Calculated properties

Ge-I, neutral interstitial F atom (Fᵢ), 32-atom host supercell / DFT (LDA) / D(E) averaged from about 0.4 eV below to about 0.4 eV above EF: 0.112 states/eV per atom
Bi₂O₂Se (I4/mmm), neutral Se interstitial (Seᵢ), 25-atom host supercell / AM05 / calculated widest band gap in the vicinity of the Fermi level: 0.762 eV / calculated electronic gap between occupied and empty levels: 0.762 eV
TiSn₃S₄TeSe₃ (Cm) / DFT (PBEsol) / D(E) averaged from about 0.4 eV below to about 0.4 eV above EF: 0.307 states/eV per atom / energy of mixing ΔE_mix (reference states: TiSn₃S₄Te₄ and TiSn₃S₄Se₄, both in space group C2/m): -2.950 meV per atom
ZnInAlO₄ (zinc indium aluminum oxide) (R3m), neutral Zn-site vacancy (VZn), relative to the pure elements, supercell of 49 atoms / PET-OMat-S (machine-learned potential) / defect formation enthalpy ΔHf: 5.54 eV
α-Ga₂O₃ (R3̄c), neutral Ga-site vacancy (VGa), 40-atom host supercell / PBE+D3 / net spin magnetization integrated over the cell: 3 Bohr magnetons / maximum site-projected spin moment: 0.511 Bohr magnetons
ordered Al₀.₂₅In₀.₇₅P (P4̄3m), neutral P-on-In antisite defect (PIn), 32-atom host supercell / hybrid DFT (HSE06) / calculated widest band gap in the vicinity of the Fermi level: 0.820 eV / calculated electronic gap between occupied and empty levels: 0.820 eV [measured: Al0.25In0.75P (alloy, P63mc): band gap 2.05 eV (nanostructure, 300 K, cathodoluminescence)]
MoSTe (P3m1), 2D sheet, 3-layer stack / DFT (LDA) (remark: doubtful) / D(E) averaged from about 0.2 eV below to about 0.2 eV above EF: 0.110 states/eV per atom
ordered Ge₀.₇₅Si₀.₂₅O₂ (Pmmm), Sb dopant on a Ge site (SbGe) (site 3 of 3), 1-in-12 replacement / DFT (PBEsol) / ΔE_sub: 3.27 eV
cubic RbBH₄ (001) surface (F4̄3m), 7.0-Å-thick slab / PBE+D3 (remark: doubtful: it includes the strain energy of another functional's geometry) / E_surf: 0.17 J/m2
CoNiGe₂ (cobalt nickel germanide) (Pmn2₁) / DFT (PBEsol) / D(E) averaged from about 0.2 eV below to about 0.2 eV above EF: 0.368 states/eV per atom
ordered Hf₀.₅Zr₀.₅SeTe (P2/m), 2D sheet, 1-layer-thick film / rev-vdW-DF2 (remark: doubtful: it includes the strain energy of another functional's geometry) / formation energy from the elements: -1.09 eV per atom
ordered In₀.₈Al₀.₂As₀.₈Sb₀.₂ (Cm), neutral As-site vacancy (VAs) (site 4 of 4), relative to the pure elements, supercell of 30 atoms / DFT (LDA) (remark: doubtful: it includes the strain energy of another functional's geometry) / defect formation enthalpy ΔHf: 2.57 eV